| Compound | Space group | Functional | Remark | Result | measured |
|---|---|---|---|---|---|
| KPrSiSe₄ | #4 | DFT-r2SCAN | 4f moments left out | total magnetic moment per atom 0.0 Bohr magnetons per atom | - |
| Y3Mg | Pm-3m | DFT-r2SCAN | - | G 13 GPa; Young's modulus 34 GPa | - |
| LiTl2AgTe2 | P-4m2 | r2SCAN+rVV10 | - | E_compound − E_competing phases 19 meV atom⁻¹ | - |
| Li2MoO4 | I-42m | DFT-r2SCAN | - | theoretical density 3.10 g/cm^3; cohesive energy per atom 5.14 eV/atom | Li2MoO4 (R-3): density = 3.03 g/cm³ (single crystal) |
| rutile manganese(II) fluoride | #136 | spin-polarised G₀W₀@HSE06 | - | separation between the conduction band edge and the lowest unoccupied d level in G₀W₀ starting from HSE06 2.71 eV | - |
| LiAlS2 | P41212 | DFT-PBE | - | total magnetic moment per atom 0.0 Bohr magnetons per atom | - |
| NiRh3Be3 | R-3 | DFT-r2SCAN | - | E_form -0.5 eV/atom | - |
| NaB₂F₇ | #5 | DFT-PBE | - | cell volume per atom 15 Å³/atom | - |
| hafnium silicide (Hf₅Si₃) | #193 | DFT-r2SCAN | - | theoretical density 11.05 g/cm^3; E_compound − E_competing phases 38 meV atom⁻¹; cohesive energy per atom 6.51 eV/atom; electronic density of states at the Fermi level N(E_F) 0.36 per eV per atom | density = 10.83 g/cm³ (Mn5Si3 type) |
| anti-PbCl2-type rubidium sulfide | - | evGW0 | - | theoretical energy band gap 4.1 eV | - |
| mercury telluride | #216 | DFT-r2SCAN | - | cell volume per atom 36 Å³/atom | volume = 33.85 Å³/atom (diffraction) |
| lithium orthotitanate | #63 | DFT-r2SCAN | - | theoretical density 2.61 g/cm^3; E_compound − E_competing phases -5 meV atom⁻¹; cohesive energy per atom 5.07 eV/atom | - |
| NiIrO3 | P-1 | r2SCAN+U | - | maximum local magnetic moment 1.63 μ_B; magnetization 0.00 T | - |
| potassium vanadium bromide (KVBr₃) | #74 | r2SCAN+U+rVV10 | - | maximum local magnetic moment 2.59 μ_B; magnetization 0.00 T; energy advantage of parallel spin alignment over the best alternative arrangement -13 meV per magnetic atom | - |
| KAgO2 | Cmcm | DFT-r2SCAN | - | theoretical minimum direct band gap 1.75 eV | - |
| wolframite-type nickel molybdate | #13 | r2SCAN+U | - | theoretical density 5.69 g/cm^3; E_compound − E_competing phases -64 meV atom⁻¹ | - |
| YRu2Si2 | I4/mmm | DFT-r2SCAN | - | theoretical density 6.97 g/cm^3; E_compound − E_competing phases -171 meV atom⁻¹; cohesive energy per atom 6.18 eV/atom; electronic density of states at the Fermi level N(E_F) 0.42 per eV per atom | - |
| copper(II) hexafluorozirconate | #2 | DFT-r2SCAN | - | cell volume per atom 14 Å³/atom | - |
| scandium chromium boride (ScCrB₄) | #65 | DFT-PBE | - | cell volume per atom 9 Å³/atom | - |
| NaTlPo | #62 | r2SCAN+rVV10 | - | E_form -0.6 eV/atom | - |
| CmFe₄P₁₂ | #204 | DFT-r2SCAN | - | G 134 GPa; Young's modulus 316 GPa | - |
| NaHgAs | P63/mmc | DFT-PBE | - | E_form -0.3 eV/atom | - |
| HfSn(BO3)2 | R-3 | DFT-r2SCAN | - | cell volume per atom 12 Å³/atom | - |
| Ba₂HfP₂S | #164 | r2SCAN+rVV10 | - | total magnetic moment per atom 0.0 Bohr magnetons per atom | - |
| copper aluminum diselenide | #26 | DFT-HSE06 | - | cell volume per atom 22 Å³/atom | CuAlSe2 (I-42d): volume = 21.54 Å³/atom (diffraction) |
| copper manganese vanadium oxide (CuMnVO₄) | #63 | r2SCAN+U | - | theoretical density 4.79 g/cm^3; E_compound − E_competing phases 24 meV atom⁻¹ | - |
| Fe5CoP2 | C2 | DFT-PBE | - | cell volume per atom 11 Å³/atom | - |
| AgCdCrF5 | Pmmm | r2SCAN+U | - | theoretical density 4.27 g/cm^3; E_compound − E_competing phases 359 meV atom⁻¹ | - |
| LaMn₂GeN | #63 | DFT-r2SCAN | - | total magnetic moment per atom 0.0 Bohr magnetons per atom | - |
| barium vanadium oxide (BaVO₃) | #99 | r2SCAN+U | - | theoretical density 6.16 g/cm^3; E_compound − E_competing phases 96 meV atom⁻¹ | - |
| lithium copper fluoride (Li₂CuF₄) | #13 | DFT-r2SCAN | - | maximum local magnetic moment 0.78 μ_B; magnetization 0.00 T; energy advantage of parallel spin alignment over the best alternative arrangement -2 meV per magnetic atom | - |
| KCoAs | P4/nmm | DFT-r2SCAN | - | theoretical energy band gap 0.0 eV | - |